Simulation summary

At the OFR2 level, SrMgZn5 in No. 119 shows a density of states within about 0.2 eV of the Fermi energy of 0.281 states/eV per atom. According to HSE06 hybrid DFT, SnAlF5 in No. 71 has a computed E_g of 5.03 eV. According to AM05, SrCaAg4 in No. 8 (remark: doubtful: it includes the strain energy of another functional's geometry) has a CaAg2–SrAg2 mixing energy (Imma endmembers as reference) of 6.698 meV/atom. According to PBEsol+SOC, NbIrCuPt in Pmmm (remark: doubtful: it includes the strain energy of another functional's geometry) has a formation enthalpy of -0.32 eV atom⁻¹. According to DFT (PBEsol), In4AlSb4As in No. 44 has a formation enthalpy of -0.10 eV atom⁻¹. According to PBEsol+D3(BJ), zinc blende ZnTe (+2.4% uniaxial strain along [001]) has an average volume per atom of 27.1 Å^3/atom. In the lab, unstrained ZnTe (F-43m) shows a volume of 28.08 Å³/atom (diffraction). According to r2SCAN meta-GGA, In6P4AsSb in No. 156 has an a of 4.263 Å, a length of lattice vector c of 21.11 Å, a D_calc of 5.045 g/cm³ and an average nearest-neighbour interatomic distance of 2.596 Å. At the DD-r2SCANH level, Mg5ZnO6 in No. 115 (at 3 GPa) shows a computed E_g of 5.96 eV. At the HSE06 hybrid DFT level, Ga3AlP2Sb2 in No. 160 shows an average volume per atom of 24.6 Å^3/atom. At the HSE06 hybrid DFT level, ZnScAlSe3Te in P1 (on the lattice of ZnGaAlSe3Te) shows a computed lowest direct bandgap of 2.699 eV. According to r2SCAN meta-GGA, NaInSnF6 in No. 149 (-0.5% biaxial strain in the (0001) plane) has a ΔE vs. the undeformed cell of 0.119 meV/atom and an average in-plane stress (tensile positive) of -0.211 GPa. At the HISS level, ZrNbAs in No. 139 (-1.6% biaxial strain in the (001) plane) shows a frequency of the lowest Γ-point optical mode (negative values denote imaginary frequencies) of 121.0 1/cm. At the LAK level, TaNbWRu3 in No. 6 (remark: doubtful: it includes the strain energy of another functional's geometry) shows a formation enthalpy of -0.23 eV atom⁻¹. At the DFT (PBEsol) level, BaPd4O8 in R-3m (on the lattice of BaNi4O8) (remark: doubtful: a missing or small moment may come from starting with too little spin, or none) shows a density of states within about 0.4 eV of the Fermi energy of 0.621 states/eV per atom. At the DFT-LDA level, half-Heusler ZrNiGe in No. 216 (+3% biaxial strain in the (001) plane) shows an average volume per atom of 16.6 Å^3/atom. According to TPSSh, B1 aluminum nitride (+2.4% shear strain between [110] and [001]) has a computed E_g of 5.46 eV. Measurements on unstrained AlN (hexagonal, P63mc) find a band gap of 6.28 eV (0 K).